formula, space group, system, theory, remark, result, observed
WPt2Cu, "P4/mmm, no. 123", ε_biax = -0.75% in the (100) plane, rev-vdW-DF2, -, mean atomic volume 14.3 Å³/atom, -
Ba2SiO4 (barium orthosilicate), "I4/mmm, no. 139", -, SOGGA11-X, -, calculated min. direct gap 6.782 eV, -
SrPbCu2P2, "P-3m1, no. 164", -, GGA-PBEsol, -, formation energy from the elements -0.45 eV/atom, -
FrYO2, "P63/mmc, no. 194", -, r²SCAN, without LO-TO splitting, highest phonon wavenumber at q = 0 (without LO–TO splitting) 487 1/cm, -
LaAlSeS, "Pm, no. 6", ε_biax = +1.6% in the (001) plane, HSE, -, calculated electronic band gap 0.84 eV, -
Mo3Cr, "Immm, no. 71", ε_biax = -1% in the (001) plane, r²SCAN, -, lowest zone-center optical phonon frequency (negative if imaginary) 148.9 1/cm, -
YHfPt4Zn2, "P-6m2, no. 187", -, GGA-PBEsol, -, C33 246.0 GPa; C44 49.01 GPa; νH 0.352; longitudinal acoustic velocity (polycrystalline average) 4.070 km s⁻¹; transverse sound velocity vt of the polycrystalline aggregate 1.945 km s⁻¹; ΘD (elastic) 251.3 K, -
Ba2In2O5 (barium indate), "Ima2, no. 46", uniaxial strain ∥ [100]: +2.4%, GGA-PBEsol, doubtful, average high-frequency dielectric constant 4.688; polarization-averaged long-wavelength refractive index 2.165, -
Ni6InSb, "P-6m2, no. 187", -, GGA-PBEsol, -, lowest zone-center optical phonon frequency (negative if imaginary) 101.5 1/cm; ab-plane electron-phonon resistivity at 300 K 18.21 micro-ohm cm; c-axis resistivity due to electron-phonon scattering at 300 K 8.541 micro-ohm cm; electron-phonon coupling strength λ 0.163; conduction-electron mean free path at 300 K 11.02 nm, -
Pb4GeSe3Te2, "R3m, no. 160", -, TASK, "doubtful: the cells may differ in a second way, such as a distortion that only some of them made, so their differences needn't come from the stated change", calculated electronic band gap 0.86 eV, -
Zr3C2, "P-3m1, no. 164", -, HSE, without LO-TO splitting, highest phonon wavenumber at q = 0 (without LO–TO splitting) 580 1/cm, -
C15 ZrCo2, "Fd-3m, no. 227", -, GGA-PBEsol, -, DOS within ~0.2 eV of EF 1.238 states/eV per atom; Voigt–Reuss–Hill shear modulus 97.08 GPa; isotropic Young's modulus in the Voigt–Reuss–Hill (VRH) scheme 251.9 GPa; C11 311.0 GPa; C12 155.4 GPa; C44 112.6 GPa, C11 233 GPa
wakefieldite (yttrium orthovanadate), -, strained +3% in shear between [001] and [100], MACE-MPA-0+D3(BJ) (machine-learned potential), without LO-TO splitting, highest phonon wavenumber at q = 0 (without LO–TO splitting) 882 1/cm, "unstrained YVO4 (I41/amd): highest zone-centre phonon 891 cm⁻¹ (powder, FT-Raman)"
Hf3TaO, "Pm-3m, no. 221", -, r²SCAN, -, formation energy from the elements -1.08 eV/atom, -
Fe3Se, Cmcm, -, WC, -, DOS within ~0.2 eV of EF 0.834 states/eV per atom; degree of spin polarisation around EF -38.82 %; maximum spin magnetic moment on a single atom 2.751 Bohr magnetons, -
In4NP2Sb, "P-4m2, no. 115", -, GGA-PBEsol, -, formation energy from the elements 0.03 eV/atom, -